At the GGA-PBEsol level, LuMg₂ in Fd3̄m shows a V/N of 24 Å3/atom. According to GFN1-xTB (tight binding), NiSi2 in Fm-3m (remark: without LO-TO splitting) has a highest Γ-point phonon frequency of 184 cm⁻¹. At the GGA-PBE level, SiGe in P-3m1 (+1.5% biaxial strain in the (0001) plane) shows a relative change in the (0001) interplanar spacing of -0.424 %. At the SevenNet-0 (machine-learned potential) level, Sr₂TiN₂Br₂ in I4/mmm (remark: doubtful: it relaxed to a cell whose proportions differ from the given one's by over 8%) shows a lowest ω_opt(Γ) (< 0 if imaginary) of -390.0 cm⁻¹. According to GGA-PBEsol, WHf₃Si₄ in Pmm2 has a density of states N(E) averaged over approximately EF ± 0.2 eV of 0.517 states/eV per atom. According to HSE06@PBE, AgGaSeTe in Cc (+1.2% biaxial strain in the (001) plane) has a computed energy gap of 1.1 eV. At the GGA-PBEsol level, an isolated sheet of VPBr (remark: doubtful) shows a WF of 4.1 eV. According to LDA, Al₂Rh in P4/mmm has a density of states N(E) averaged over approximately EF ± 0.4 eV of 0.382 states/eV per atom. In experiments on PtFe (P4/mmm), the saturation moment per atom is 1.7 μB (magnetization). According to GGA-PBEsol, PtFe in Pm-3m (remark: not the ground state) has a magnetization M of 1.7 μB/atom. At the GGA-PBEsol level, GaLu3O6 in Cm (remark: doubtful) shows a directionally averaged hole effective mass (harmonic mean) of 1.154 mₑ. According to LAK, La2Co2AlAs in P4mm (+1.5% biaxial strain in the (001) plane) has a density of states N(E) averaged over approximately EF ± 0.2 eV of 0.678 states/eV per atom, a spin polarization around the Fermi energy of -36.98 % and a maximum spin magnetic moment on a single atom of 1.381 μ_B. According to WC+U, LiLa₂FeO₆ in R3̄ ((0001)-plane biaxial strain: +2.4%) has a magnetization M of 0.3 μB/atom. In the lab, MgGeN2 (Pna21) shows a band gap of 4.28 eV (film, optical transmittance). According to GGA-PBEsol, orthorhombic MgGeN2 in Pna21 (+3% biaxial strain in the (001) plane, other dimensions held) has a computed Eg (direct) of 2.234 eV. At the MACE-MPA-0 (machine-learned potential) level, InGa₃Al₄N₈ in Cm shows a ΔEf of -0.9 eV atom⁻¹. At the GGA-PBE level, Sr₂HfSnO₆ in Fm3̄m (4 GPa) shows an electron effective mass of 0.35 mₑ. At the GGA-PBE level, an isolated sheet of GaS (in-plane εxx = εyy = +3%) (remark: doubtful) shows a directionally averaged hole effective mass (harmonic mean) of 2.107 mₑ. According to r2SCAN+D3(BJ), W₂SSeTe₂ in P3m1 (+3% (0001) biaxial strain, out-of-plane dimension fixed) has a lowest ω_opt(Γ) (< 0 if imaginary) of 19.99 cm⁻¹. According to GGA-PBEsol, TiPtSi in Pnma (+2% (010) biaxial strain, out-of-plane dimension fixed) has a lowest ω_opt(Γ) (< 0 if imaginary) of 71.73 cm⁻¹. According to GGA-PBE, LaYNi₂S₆ in P4/mmm has a V/N of 18 Å3/atom. In the lab, AlNbO4 (C2/m) shows a = 12.156, b = 3.735, c = 6.489 Å (X-ray powder diffraction, on the paper's own axes). According to GGA-PBEsol, monoclinic AlNbO₄ (uniaxially strained by -2.4% along [100]) has a lattice parameter a of 11.86 Å, a unit-cell edge length b of 3.795 Å, a unit-cell edge length c of 6.493 Å, a ρ_calc of 4.378 g/cm^3, a ⟨dNN⟩ of 1.847 Å and a shortest Nb–X distance (X in the first shell) of 1.795 Å. According to r²SCAN, RbAu3S2 in C2/m (-0.75% uniaxial strain along [010]) has an energy difference ΔE with respect to the unstrained lattice of 0.818 meV atom⁻¹ and a uniaxial stress (tension positive) of -1.219 GPa. At the GFN1-xTB (tight binding) level, ordered AlSb₀.₂₅As₀.₇₅ in P4̄3m ((001)-plane biaxial strain: +1.5%) shows a lowest ω_opt(Γ) (< 0 if imaginary) of 14.91 cm⁻¹. According to MACE-MPA-0 (machine-learned potential), Ga2AlPAs2 in C2 has a G_Hill of 39.60 GPa and a Hill-averaged Young's modulus of 101.6 GPa. According to MACE-MPA-0 (machine-learned potential), TiPd6Ge3Si3 in P3m1 (remark: not the ground state) has a ΔEf of -0.3 eV atom⁻¹. According to MACE-MPA-0 (machine-learned potential), TiSn3S6Se2 in Cm has a compression modulus of 37 GPa. According to GGA-PBEsol, MgZnSSe in P3m1 ((0001)-plane biaxial strain: +2.4%) has an electron effective mass of 0.14 mₑ. At the LDA level, W₂MoCrC₄ in Cm (remark: doubtful: it includes the strain energy of another functional's geometry) shows an energy per atom referenced to the Pmm2-ordered phase with 44% unlike pairs of -3.866 meV atom⁻¹. At the LDA level, NbZrCN in P4/mmm (uniaxial ε_[100] = -1.5%, ε⊥ = 0) shows a density of states at the Fermi energy of 0.343 states/eV per atom, a ⟨vF⟩ of 8.006 10⁵ m/s, an energy difference ΔE with respect to the unstrained lattice of 4.722 meV atom⁻¹ and a uniaxial stress (tension positive) of -8.840 GPa. According to MACE-MPA-0 (machine-learned potential), LaScO3 in I4/mcm has a lowest ω_opt(Γ) (< 0 if imaginary) of -163.6 cm⁻¹. At the TPSS level, Y4As2Se3 in P-6m2 (remark: doubtful: it includes the strain energy of another functional's geometry) shows a ΔEf of -1.5 eV atom⁻¹. According to r²SCAN, an isolated sheet of ordered MoS₀.₅Se₁.₅ (uniaxial Δa/a0 = +4% at fixed transverse dimensions, with a the shortest lattice vector) (remark: doubtful) has an electron affinity χ of 4.2 eV. According to LDA, CaIn₂ in P6₃/mmc ((0001)-plane biaxial strain: +2.4%) has a V/N of 26 Å3/atom.